First-principles data

monoclinic Ge2ZnO3 in C2/m by LAK -> formation enthalpy -1.31 eV per atom
trigonal TaNbWC3 in P3m1 by LDA -> theoretical band gap 0.00 eV
rhombohedral gallium(III) oxide in R-3c, same cell size and shape as Sc2O3 by PBE -> theoretical band gap 0.78 eV; vs experimental value: unstrained Ga2O3 (monoclinic, C2/m): band gap = 4.9 eV
monoclinic Lu2C2O7 in C2/m by optB88-vdW -> theoretical band gap 4.18 eV
SnGe2SiO8 in C2/m by MACE-MPA-0 (machine-learned potential) -> bulk modulus B0 212 GPa
Si4CSn3 in Pm by LDA -> theoretical band gap 0.00 eV
orthorhombic Fe3Co2 in Fmmm by EAM (force field) -> average volume per atom 11.5 Å^3/atom
monoclinic hafnia by PBEsol -> total energy relative to the CaF₂-type structure -69.46 meV per atom
hexagonal Mg2In2O5 in P63/mmc by LDA -> theoretical band gap 1.32 eV
orthorhombic CdZnAs4 in F222 by r2SCAN -> min. optical phonon freq. at Γ (imag. as negative) 48.91 1/cm
Co3NiSi8 in R-3m, +2% biaxial strain in the (0001) plane by PBE -> average volume per atom 13.2 Å^3/atom
Cu2ZnGeSe4 in I-4, -1.5% biaxial strain in the (100) plane by CHGNet 0.3.0 (machine-learned potential) -> average volume per atom 22.4 Å^3/atom; vs experimental value: unstrained Cu2ZnGeSe4 (I-42m): volume = 21.73 Å³/atom (diffraction)
GaAl2P3 in P3m1, -1.5% biaxial strain in the (11-20) plane by GFN1-xTB (tight binding) -> average volume per atom 21.3 Å^3/atom
rhombohedral LuScB2S6 in R-3 by revTPSS (remark: doubtful: the result may have an error that comes from the set-up or the analysis) -> average volume per atom 19.4 Å^3/atom
rhombohedral RuCo3Si4 in R3, [1-100] axis strained uniaxially by -1.5% by SevenNet-0 (machine-learned potential) -> E(ε) − E(0) 1.542 meV per atom, σ (uniaxial, tension positive) -2.901 GPa
tetragonal Ni6GaAl in P4/mmm, external pressure of 3 GPa by PBEsol -> lattice constant a 3.507 Å, c 7.018 Å, ρ 8.638 g/cm³, average nearest-neighbor distance 2.478 Å, shortest Ni nearest-neighbour distance 2.478 Å, longest Ni–X distance (X = first-shell neighbor) 2.483 Å